Simulation summary

LiCa2ReO6 (space group Fm-3m); MACE-MPA-0 (machine-learned potential); bulk modulus K 103 GPa
monoclinic Ga₃BAs₃Sb (space group No. 8); PET-OMat-S+D3(BJ) (machine-learned potential); cell volume per atom 21.8 Å³ per atom
B1 zinc oxide; AM05; cell volume per atom 9.7 Å³ per atom [expt.: ZnO (P63mc): volume = 11.90 Å³/atom (293 K, diffraction)]
trigonal Y₆GaAlN₈ (space group No. 156); MACE-MPA-0 (machine-learned potential); C44 71.41 GPa; VRH Poisson's ratio 0.339; longitudinal sound velocity v_l (polycrystalline) 5.518 km s⁻¹; v_t (polycrystal) 2.723 km s⁻¹; Debye temperature Θ_D from the average sound velocity 361.3 K
hexagonal SrLa₃As₃S (space group No. 187); HSE06; calculated energy band gap 1.11 eV
tetragonal cadmium diphosphide (space group No. 98), under +4.5% shear between [110] and [001]; SevenNet-0 (machine-learned potential); strain energy E_s 2.315 meV atom⁻¹; shearing stress (τ) 0.712 GPa
trigonal InGa₂Al₃N₆ (space group No. 156), uniaxial [0001] strain of -2%; PET-OMat-S (machine-learned potential); cell volume per atom 11.7 Å³ per atom
hexagonal strontium manganite (space group No. 194), uniaxial [11̄00] strain of +2.4%; PBEsol (remark: not the ground state); magnetic moment per atom 0.60 μ_B/atom
MoO3-II (space group P21/m); r²SCAN+rVV10; cell volume per atom 12.3 Å³ per atom [expt.: MoO3 (Pnma): volume = 12.69 Å³/atom (diffraction)]
monoclinic GeSi₂N₄ (space group No. 6), biaxial ε_∥ = +1.5%, (100) plane; PBEsol; m_e* 0.38 m_0
Li2InGa2As (space group P3m1); r²SCAN+rVV10; mean density of states in a window of roughly ±0.2 eV centred on E_F 0.243 states/eV per atom
hexagonal TaReS₂Te₂ (space group No. 187); PBE+D3(BJ); heat of formation -0.55 eV per atom
PbFI (space group P4/nmm); r²SCAN; mean nearest-neighbor separation 2.830 angstrom; a 4.218 angstrom; average distance from the I site to its 13 nearest neighbors 3.811 angstrom [expt.: a = 4.237, c = 8.8 Å (293 K, diffraction)]
tetragonal ZrMnAuIn (space group No. 99); PET-OMat-S (machine-learned potential); C44 34.91 GPa; VRH Poisson's ratio 0.406
Ti₂AlN MAX phase, biaxial ε_∥ = +1%, (101̄0) plane; PBEsol; lattice constant c 13.66 angstrom; mass density 4.344 g/cm3; mean nearest-neighbor separation 2.255 angstrom; minimum first-shell distance around N 2.060 angstrom; longest N bond length in the first coordination shell 2.073 angstrom; (101̄0) out-of-plane strain -0.489 % [expt.: unstrained Ti2AlN (P63/mmc): a = 2.999, c = 13.65 Å, density = 4.3 g/cm³]
rutile manganese(II) fluoride; PBEsol (remark: not the ground state); cell volume per atom 13.2 Å³ per atom [expt.: volume = 13.11 Å³/atom (diffraction)]